rhombohedral MgCN₂ (space group R3̄m), -1% uniaxial strain along [0001] | PET-OMat-S (machine-learned potential) | atomic volume: 11.2 Å³ per atom
trigonal Li₂TeCl₆ (space group P3̄1m), +4.5% uniaxial strain along [1-100] | rev-vdW-DF2 | atomic volume: 24.0 Å³ per atom
orthorhombic RhCr (space group Pmma) | SevenNet-0 (machine-learned potential) | atomic volume: 13.1 Å³ per atom
15R-ZnS | hybrid DFT (HSE06) | atomic volume: 20.0 Å³ per atom; vs measured: volume = 19.85 Å³/atom (15-layer polytype, diffraction)
hexagonal CdSe (space group P6₃/mmc) | rev-vdW-DF2 | atomic volume: 27.8 Å³ per atom; vs measured: CdSe (P63mc): volume = 28.05 Å³/atom (diffraction)
monoclinic C₆H₆INO (space group P2₁) | SevenNet-l3i5+D3(BJ) (machine-learned potential) | atomic volume: 11.2 Å³ per atom
tetragonal TiCuCdSe₄ (space group I4̄) | DFT-PBEsol | atomic volume: 24.5 Å³ per atom
rhombohedral ZnGeN₂ (space group R3̄m) | DFT (r2SCAN) | atomic volume: 13.4 Å³ per atom; vs measured: ZnGeN2 (Pna21): volume = 11.40 Å³/atom (diffraction)
Zr3Bi2Sb (space group Cmcm) | DFT-PBEsol | atomic volume: 23.9 Å³ per atom
tetragonal W₅CoTa₄ (space group P4/mmm) | hybrid DFT (HSE06) | atomic volume: 16.2 Å³ per atom
monoclinic C₆H₁₀F₆N₂Si (space group P2/c), at 4 GPa | r²SCAN+D3(BJ) | atomic volume: 8.0 Å³ per atom; vs measured: C6H10F6N2Si (P2/c) at ambient pressure: volume = 9.40 Å³/atom (100 K, diffraction)
dhcp Al (space group P6₃/mmc), +2.25% biaxial strain in the (0001) plane | DFT (r2SCAN) | atomic volume: 16.4 Å³ per atom; vs measured: unstrained Al (Fm-3m): volume = 16.41 Å³/atom (diffraction)
orthorhombic NiPtCoSi₃ (space group Pmm2), -1% biaxial strain in the (100) plane | DFT (r2SCAN) | atomic volume: 13.5 Å³ per atom
cubic PuGe₃ (space group Pm3̄m) | OFR2 (remark: not the ground state) | atomic volume: 18.5 Å³ per atom
orthorhombic GeH₃Cl (space group Cmc2₁) | DFT (LDA) | atomic volume: 13.4 Å³ per atom
NaScAs2O7 (space group C2), -1% biaxial strain in the (001) plane | hybrid DFT (HSE06) | atomic volume: 13.1 Å³ per atom
monoclinic Pb₃MgSr₂ (space group Cm) | MACE-MPA-0 (machine-learned potential) | atomic volume: 33.4 Å³ per atom
Ba2SrI6 (space group P-62m), -1.6% uniaxial strain along [11-20] | hybrid DFT (HSE06) | atomic volume: 40.6 Å³ per atom
rhombohedral LiGe₂ (space group R3̄m), +2% uniaxial strain along [0001] | DFT-PBEsol | atomic volume: 19.3 Å³ per atom
rhombohedral InF₃ (space group R3̄c) | optB88-vdW | atomic volume: 14.5 Å³ per atom; vs measured: volume = 15.19 Å³/atom (diffraction)
alpha-MoB2 (space group P6/mmm) | DFT-PBEsol | atomic volume: 8.6 Å³ per atom; vs measured: volume = 8.27 Å³/atom (diffraction)
LaCoO3 (space group P4/mbm) | DFT-PBEsol (remark: doubtful) | atomic volume: 10.9 Å³ per atom; vs measured: LaCoO3 (Pm-3m): volume = 11.15 Å³/atom (diffraction)
orthorhombic Mn₃CoFe₄B₄ (space group Amm2) | DFT-PBEsol | atomic volume: 8.5 Å³ per atom
rhombohedral Al₂Ga₅As₅Sb₂ (space group R3m), +4.5% uniaxial strain along [0001] | SG4 | atomic volume: 25.0 Å³ per atom